Computed values

Within DFT-r2SCAN, cubic perovskite CsHgF3 is found to have a mean phonon frequency (Cs) of 59 cm-1, a mean phonon frequency (Hg) of 99 cm-1 and a mean phonon frequency (F) of 177 cm-1.
tetragonal ScTaSi2O8 [I-4m2] was studied in DFT-r2SCAN, where its mean phonon frequency (Sc) equals 297 cm-1, its mean phonon frequency (Ta) equals 185 cm-1, its mean phonon frequency (Si) equals 600 cm-1 and its mean phonon frequency (O) equals 519 cm-1.
orthorhombic GeSb2Te4 [Pbam] was studied in r²SCAN+rVV10, where its mean phonon frequency equals 95 cm-1, its Debye temperature of the mean phonon frequency equals 183 K, its widest phonon gap equals 0 cm-1, its zero point energy equals 17.7 meV/atom and its isochoric specific heat at 298 K equals 0.207 J/(g K). When GeSb2Te4 (trigonal layered septuple-layer structure with Ge/Sb site disorder, R-3m) is measured, the Debye temperature is 164 K (single crystal, calorimetric, low-temperature heat capacity fit).
Within r²SCAN+U, orthorhombic VP2O7 [Fdd2] is found to have a mean phonon frequency (V) of 342 cm-1, a mean phonon frequency (P) of 651 cm-1 and a mean phonon frequency (O) of 527 cm-1.
RbCl [Pm-3m] was studied in r²SCAN+rVV10, where its mean phonon frequency (Rb) equals 76 cm-1 and its mean phonon frequency (Cl) equals 125 cm-1.
rhombohedral TlNdS2 [R-3m] was studied in r²SCAN+rVV10, where its mean phonon frequency (Tl) equals 43 cm-1, its mean phonon frequency (Nd) equals 110 cm-1 and its mean phonon frequency (S) equals 203 cm-1.
Within DFT-r2SCAN, monoclinic SrLaMgRuO6 [Pc] is found to have a mean phonon frequency (Sr) of 139 cm-1, a mean phonon frequency (La) of 119 cm-1, a mean phonon frequency (Mg) of 341 cm-1, a mean phonon frequency (Ru) of 272 cm-1 and a mean phonon frequency (O) of 407 cm-1.
Within DFT-r2SCAN, rhombohedral CuZnF6 [R-3] is found to have a mean phonon frequency of 277 cm-1, a Debye temperature of the mean phonon frequency of 532 K, a widest phonon gap of 0 cm-1, a zero point energy of 51.5 meV/atom and an isochoric specific heat at 298 K of 0.694 J/(g K).
Within r²SCAN+U, monoclinic SrGeMoO5 [C2/c] is found to have a mean phonon frequency (Sr) of 133 cm-1, a mean phonon frequency (Ge) of 300 cm-1, a mean phonon frequency (Mo) of 247 cm-1 and a mean phonon frequency (O) of 435 cm-1.
Within DFT-r2SCAN, orthorhombic Ca4NF5 [Immm] is found to have a mean phonon frequency (Ca) of 230 cm-1, a mean phonon frequency (N) of 413 cm-1 and a mean phonon frequency (F) of 251 cm-1.
Within r²SCAN+rVV10, hexagonal NpBr3 [P6_3/m] is found to have a mean phonon frequency (Np) of 79 cm-1 and a mean phonon frequency (Br) of 116 cm-1.
Within DFT-r2SCAN, gamma-AlH3 is found to have a mean phonon frequency (Al) of 308 cm-1 and a mean phonon frequency (H) of 1125 cm-1.
Within DFT-r2SCAN, hexagonal LaSeF [P-6m2] is found to have a mean phonon frequency (La) of 121 cm-1, a mean phonon frequency (Se) of 129 cm-1 and a mean phonon frequency (F) of 268 cm-1.
Within DFT-r2SCAN, monoclinic Cu2MnSnSe2S2 [C2] is found to have a mean phonon frequency of 167 cm-1, a Debye temperature of the mean phonon frequency of 320 K, a widest phonon gap of 27 cm-1, a zero point energy of 31.0 meV/atom and an isochoric specific heat at 298 K of 0.357 J/(g K).
Within DFT-r2SCAN, NiAs-type CoSb [P63/mmc] is found to have a mean phonon frequency (Co) of 191 cm-1 and a mean phonon frequency (Sb) of 134 cm-1.
cubic Ba2FeSbO6 [Fm-3m] was studied in r²SCAN+U, where its mean phonon frequency (Ba) equals 119 cm-1, its mean phonon frequency (Fe) equals 222 cm-1, its mean phonon frequency (Sb) equals 240 cm-1 and its mean phonon frequency (O) equals 383 cm-1.
orthorhombic GdInO3 [Pnma] was studied in DFT-r2SCAN, where its mean phonon frequency (Gd) equals 126 cm-1, its mean phonon frequency (In) equals 183 cm-1 and its mean phonon frequency (O) equals 391 cm-1.
Within DFT-r2SCAN, tetragonal K2SrV4O12 [P4/nbm] is found to have a mean phonon frequency (K) of 121 cm-1, a mean phonon frequency (Sr) of 129 cm-1, a mean phonon frequency (V) of 407 cm-1 and a mean phonon frequency (O) of 420 cm-1.
Within DFT-r2SCAN, B19 MoIr [Pmma] is found to have a mean phonon frequency (Mo) of 189 cm-1 and a mean phonon frequency (Ir) of 145 cm-1.
orthorhombic BaZnTe2O7 [Ama2] was studied in DFT-r2SCAN, where its mean phonon frequency (Ba) equals 95 cm-1, its mean phonon frequency (Zn) equals 182 cm-1, its mean phonon frequency (Te) equals 216 cm-1 and its mean phonon frequency (O) equals 433 cm-1.
Within DFT-r2SCAN, O3-NaVS2 is found to have a mean phonon frequency (Na) of 170 cm-1, a mean phonon frequency (V) of 186 cm-1 and a mean phonon frequency (S) of 238 cm-1.
Within r²SCAN+rVV10, hexagonal LiTcO4·3H2O [P6_3mc] is found to have a mean phonon frequency (Li) of 347 cm-1, a mean phonon frequency (Tc) of 296 cm-1, a mean phonon frequency (O) of 412 cm-1 and a mean phonon frequency (H) of 1681 cm-1.
monoclinic ordered Ba0.2Ca0.8Se [C2/m] was studied in r²SCAN+rVV10, where its mean phonon frequency (Ba) equals 101 cm-1, its mean phonon frequency (Ca) equals 169 cm-1 and its mean phonon frequency (Se) equals 125 cm-1.
Within r²SCAN+rVV10, cubic ZnIr2Te4 [Fd-3m] is found to have a mean phonon frequency (Zn) of 130 cm-1, a mean phonon frequency (Ir) of 143 cm-1 and a mean phonon frequency (Te) of 148 cm-1.